Calculations on K2MgSnTe4 (space group I-42m) with PBEsol yield a bulk modulus K of 19 GPa.

Calculations on Ca4AsSbO (space group I4mm) (+1.6% biaxial strain in the (100) plane, other dimensions held) with evGW@r2SCAN (remark: doubtful: differences from other cells or methods may come from unequal k-meshes, smearings or other settings) yield a calculated energy band gap of 2.7 eV.

With LDA, we obtain for Al4AsSe3 (space group I4/mmm, #139) a cell volume per atom of 19 Å³ per atom.

With PBEsol, we obtain for Pb5SnS4Se2 (space group P-3m1) an enthalpy of formation of -0.5 eV atom⁻¹.

Experimentally, AlAs (F-43m) has a highest zone-centre phonon of 363 cm⁻¹ (zinc blende, Raman). With PBEsol, we obtain for zinc-blende aluminium arsenide (space group F-43m, #216) (remark: without LO-TO splitting) a maximum zone-center phonon frequency (no LO-TO splitting) of 353 cm⁻¹.

Calculations on Ba2OsBiO6 (space group R-3, #148) (ε_[1-100] = +1.5%, uniaxial) with MACE-MPA-0 (machine-learned potential) (remark: not the ground state; without LO-TO splitting) yield a maximum zone-center phonon frequency (no LO-TO splitting) of 658 cm⁻¹.

Calculations on AlN (space group Fm-3m) (-2.4% biaxial strain in the (001) plane) with r2SCAN yield an elastic strain energy of 16.55 meV per atom and an average in-plane stress (tensile positive) of -14.15 GPa.

With PET-MAD-S 1.6+D3(BJ) (machine-learned potential), we obtain for Cd4ZnSTe4 (space group R3m, #160) a cell volume per atom of 31 Å³ per atom.

With MACE-MPA-0 (machine-learned potential), we obtain for ZrTi2Al2 (space group P4/mbm, #127) (remark: without LO-TO splitting) a maximum zone-center phonon frequency (no LO-TO splitting) of 363 cm⁻¹.

With HISS, we obtain for Hf2TaSn (space group Cmcm, #63) a density of states within about 0.2 eV of the Fermi energy of 0.617 states/eV per atom.

With RPA@r2SCAN, we obtain for CsCaCO3F (space group P-6m2, #187) an enthalpy of formation of -2.6 eV atom⁻¹.

With HSE06+BSE, we obtain for Ba3CaO4 (space group Pm-3m, #221) an index of refraction n at a wavelength of 589 nm accounting for electron-hole attraction of 2.096.

Calculations on TiCoS2 (space group P-31m) with PBEsol (remark: doubtful: the cell and its end members may not have kept one structure) yield a formation energy referenced to the P63/mmc phases of TiS and CoS of 85.37 meV per atom.

Calculations on LaAg4In (space group Cmmm, #65) with PET-OMAD-S (machine-learned potential) yield a bulk modulus K of 80 GPa.

As measured, NiGe (Pnma) has a volume of 13.40 Å³/atom (diffraction). With r2SCAN-L, we obtain for nickel monogermanide (space group Pm-3m, #221) a cell volume per atom of 13 Å³ per atom.

With PBEsol, we obtain for Li4CaSb2 (space group R-3m, #166) a hole effective mass m_h* harmonically averaged over directions of 0.266 mₑ, an arithmetic mean of the Voigt and Reuss shear moduli of 28.04 GPa, a Young's modulus (Voigt–Reuss–Hill average) of 65.78 GPa, an elastic constant C11 of 83.43 GPa and an elastic constant C12 of 13.74 GPa.